Calculated properties

| compound | symmetry | case | theory | remark | result | experiment |
|---|---|---|---|---|---|---|
| Ca2OsBiO6 | R-3, #148 | - | mBJ | - | magnetization M 0.30 μ_B/atom | - |
| SnC | P3m1 | - | r²SCAN+D3(BJ) | - | formation enthalpy 0.67 eV/atom | - |
| ZrNbSe3Te | Pm | +1.5% biaxial strain in the (001) plane | rVV10 | - | electronic density of states near the Fermi level (within about 0.4 eV) 0.577 states/eV per atom; E_strained − E_unstrained 4.317 meV per atom; mean in-plane normal stress in the tension-positive convention 1.703 GPa | - |
| Rb2LiI3Br6 | C2/m | - | HSE06 | - | formation enthalpy -0.96 eV/atom | - |
| Pb2ZrSnO6 | Pmm2 | - | WC | - | effective mass of electrons 0.34 m₀ | - |
| SnCl2F | I4/mmm, #139 | - | HSE06 | - | calculated Eg (direct) 3.223 eV | - |
| Pt2Si3 | P6_3/mmc, #194 | uniaxially strained by +0.5% along [11-20] | PBEsol | - | electronic density of states near the Fermi level (within about 0.2 eV) 0.290 states/eV per atom; E_strained − E_unstrained 0.109 meV per atom; uniaxial stress (tension positive) 0.468 GPa | - |
| V3PdN | Pm-3m | - | MACE-MPA-0 (machine-learned potential) | - | frequency of the lowest Γ-point optical mode (negative values denote imaginary frequencies) 118.8 cm⁻¹ | - |
| Al2TaC2 | C2/m | C2/m order | HSE06 | doubtful: it includes the strain energy of another functional's geometry | formation enthalpy 0.01 eV/atom | - |
| Hg3Bi3Te5Se | Cm | - | r2SCAN | - | electronic density of states near the Fermi level (within about 0.4 eV) 0.316 states/eV per atom; Poisson's ratio from the Hill-averaged bulk and shear moduli 0.313; polycrystalline longitudinal sound velocity 2.420 km s⁻¹; transverse wave speed cT in a polycrystalline solid 1.262 km s⁻¹; θD from the mean sound velocity 132.7 K | - |
| calcium carbide | I4/mmm, #139 | (001)-plane biaxial strain: +3% | AM05 | - | V/N 16.5 Å3/atom | unstrained CaC2 (P-1): volume = 16.32 Å³/atom (diffraction) |
| CuIn2Bi | R3m, #160 | pressure: 3 GPa | HSE06 | - | calculated electronic band gap 0.00 eV | - |
| C2H5PO2 | P1, #1 | pressure: 4 GPa | HSE06+D3(BJ) | - | calculated electronic band gap 6.27 eV | - |
| tantalum disilicide | Pnma, #62 | lattice fixed to that of MoSi2 | HSE06 | - | calculated electronic band gap 0.00 eV | unstrained TaSi2 (P6222): band gap = 0 eV (a metal, no gap) |
| CsLaPbF6 | P3, #143 | P3-ordered, unlike-pair fraction 60% | PBEsol | - | V/N 16.7 Å3/atom | - |
| Hf2ZrCr3N6 | P-62m | on the lattice of Hf2ZrMo3N6 | r2SCAN | - | mean nearest-neighbor separation 2.180 Å; mean bond length between the Cr site and its 6 nearest neighbours 2.122 Å | - |